vacancy-ordered double perovskite Cs2SnCl6 (space group Fm-3m, no. 225) by hybrid DFT (HSE06) → calculated E_g 4.04 eV [experimental value: optical gap = 3.97 eV (cubic vacancy-ordered double perovskite, powder, UV-visible reflectance/absorption)]
cubic PbPt6O8 (space group Pm-3, no. 200) by DFT (r2SCAN) → calculated E_g 0.00 eV
rhombohedral Li2Sn2Te3 (space group R-3m, no. 166) by hybrid DFT (HSE06) → calculated E_g 0.99 eV
triclinic Al5O6(NO2)(OH)2 (space group P-1, no. 2) by hybrid DFT (HSE06) → calculated E_g 4.50 eV
monoclinic YMgSi2O5N (space group C2, no. 5) by hybrid DFT (HSE06) → calculated E_g 6.48 eV
orthorhombic CaB3O5(OH) (space group Pna2_1, no. 33) by hybrid DFT (HSE06) → calculated E_g 7.55 eV
monoclinic Ba2YAg5S6 (space group C2/m, no. 12) by DFT (r2SCAN) → calculated E_g 1.65 eV
tetragonal NbSiTe (space group P4/nmm, no. 129) by r²SCAN+D4 → calculated E_g 0.00 eV
RbSnBi (space group C2221) by r²SCANh → calculated E_g 1.60 eV
rhombohedral SrHf(BO3)2 (space group R-3, no. 148) by hybrid DFT (HSE06) → calculated E_g 7.10 eV
tetragonal AgGaTe2 (space group I-42d, no. 122) by hybrid DFT (HSE06) → calculated E_g 1.19 eV [experimental value: band gap = 1.32 eV]
monoclinic KAlSn5 (space group C2, no. 5) by r²SCAN+rVV10 → calculated E_g 0.53 eV